Calculated properties

crystal; space group; method; volume [Å³ per atom]; measured
LaRhPdSbAs; P4/nmm, No. 129; DFT-r2SCAN; 21; -
Au3Ag2Sn2; C2/m, No. 12; DFT-PBEsol; 19; -
ScSb; P63/mmc; DFT-PBEsol; 25; ScSb (Fm-3m): volume 24.87 Å³/atom (diffraction)
A15 Nb3Ga; Pm-3n, No. 223; DFT-PBEsol; 17; volume 17.21 Å³/atom (diffraction)
K2TlVSe4; I-42m, No. 121; DFT-r2SCAN; 31; -
Cs4BaSrCd2As4; I-42m, No. 121; DFT-PBEsol; 35; -
CdHgZn6Te7Se; Cm, No. 8; Stillinger-Weber (force field); 29; -
ZrTiMo2Ge2; Pmn21; PET-OMat-S (machine-learned potential); 17; -
SrNiSi2; R3m, No. 160; PET-OMat-S (machine-learned potential); 20; -
Ta3Ru; Fm-3m, No. 225; MACE-MPA-0 (machine-learned potential); 17; -
Ti4NbVSi4; P4/m, No. 83; mBEEF; 15; -
CsNaPH; P3m1, No. 156; DFT-PBEsol; 26; -
YTOS; I4/mmm, No. 139; PET-OMAD-S (machine-learned potential); 15; -
CuBi3O6; P2/m, No. 10; MACE-MPA-0+D3(BJ) (machine-learned potential); 15; -
lithium sodium carbonate; P6_3/mmc, No. 194; SevenNet-l3i5+D3(BJ) (machine-learned potential); 12; NaLiCO3 (P1): volume 10.78 Å³/atom (295 K, diffraction)
CaMgGe4O10; Pmc21; DFT-PBEsol; 11; -
Ga2PAs; P21/m; DFT-r2SCAN; 22; -
La3Rh2In2Ga; Amm2, No. 38; SevenNet-0 (machine-learned potential); 25; -
LaIr2GeP; P4/nmm, No. 129; r2SCAN+SOC; 18; -
BaSr2CaO4; P4/mmm, No. 123; DFT-HSE06; 18; -
Sr2PbSn3Se9; C2, No. 5; MACE-MPA-0 (machine-learned potential); 32; -
BeHg3TeS3; R3m, No. 160; DFT-PBEsol; 24; -
ZnAl2SiAs4; I-42m, No. 121; SevenNet-0+D3(BJ) (machine-learned potential); 22; -
Na2CdSiSeS3; Cm, No. 8; AM05; 22; -